{"formula": "BiLa4Sb3", "sg": "Pm-3m", "xc": "GGA-PBEsol", "remark": "doubtful: it includes the strain energy of another functional's geometry", "formation energy from the elements [eV/atom]": -1.19}
{"formula": "AlGaIn2S6", "sg": "P-6m2", "xc": "HSE", "theoretical VBM–CBM gap [eV]": 1.10}
{"formula": "B1 HfN", "xc": "MS2", "mean atomic volume [Å^3/atom]": 11.4, "expt.": "volume 11.53 Å³/atom (diffraction)"}
{"formula": "KSrCO3F", "sg": "P-6m2", "case": "-2% biaxial strain in the (0001) plane", "xc": "PET-OMat-S+D3(BJ) (machine-learned potential)", "strain-induced change in total energy [meV atom⁻¹]": 5.221, "⟨σ∥⟩ (tension positive) [GPa]": -2.710}
{"formula": "RbSnF3", "sg": "Pm-3m", "xc": "SevenNet-l3i5 (machine-learned potential)", "lowest Γ-point phonon frequency excluding acoustic modes (imaginary reported as negative) [cm^-1]": -116.7}
{"formula": "γ-CuI", "sg": "F-43m", "case": "-0.75% biaxial strain in the (111) plane", "xc": "GGA-PBEsol", "remark": "doubtful", "⟨ε∞⟩": 6.678, "direction-averaged n(0)": 2.584, "expt.": "unstrained CuI (F-43m): electronic permittivity 5.5 (optical dielectric constant); unstrained CuI (marshite, F-43m): refractive index 2.346 (at 589 nm, natural crystal)"}
{"formula": "ZnGaInO4", "sg": "R3m", "case": "uniaxial strain ∥ [11-20]: -3%, transverse dimensions constant", "xc": "PBE+D3(BJ)", "orientationally averaged effective hole mass (harmonic average) [m₀]": 1.099}
{"formula": "Zn4CdS5", "sg": "I-4m2", "xc": "DFT-LDA", "formation energy from the elements [eV/atom]": -0.88}